Simulation summary

Crystal, Space group, Case, Functional, Result, experiment
Tl2Hg3Se4 (thallium mercury selenide), #15, on the r2SCAN+rVV10 structure, DD-RSH-CAM with spin-orbit coupling, computed least direct gap 2.00 eV, optical gap = 1.57 eV (at an unstated temperature)
NdTe2 (neodymium telluride), #129, -, B3LYP, lattice constant a 4.578 Å; lattice constant c 9.303 Å, "a = 4.377, c = 9.06 Å (Cu2Sb type)"
KNb3O8, Cmcm, -, r2SCAN+rVV10, highest phonon at Γ with LO-TO splitting 1006 cm⁻¹, -
ThSi2-type USi2, -, -, r2SCAN, lattice constant a 3.949 Å; lattice constant c 14.396 Å, "a = 3.922, c = 14.154 Å"
NbS2Cl2, #12, -, LAK, volume 22.8 Å³ per atom, volume = 21.75 Å³/atom (diffraction)
pyrite-type NiSe2, #205, -, vdW-DF3-opt2, spin moment of Ni 0.00 μB, -
Bi2MnTe4, R-3m, -, vdW-DF-cx, lattice constant a 4.288 Å; lattice constant c 40.619 Å, "a = 4.309, c = 40.679 Å (10 K, neutron powder diffraction)"
cubic V4GaS8, -, -, HSEsol, volume 17.6 Å³ per atom, volume = 17.34 Å³/atom (diffraction)
Sc5Pb3, P63/mcm, -, rev-vdW-DF2, lattice constant a 8.494 Å; lattice constant c 6.135 Å, "a = 8.467, c = 6.158 Å (diffraction)"
YbNaP2S6, #2, -, PBEsol, volume 21.8 Å³ per atom, -
C15 Ir2Gd, -, -, rVV10, energy of formation -0.80 eV per atom, "formation enthalpy = -210 kJ/mol (powder, direct synthesis calorimetry)"
perovskite TaKO3, -, -, r2SCANh, computed band gap 3.43 eV, band gap = 3.6 eV (n-type)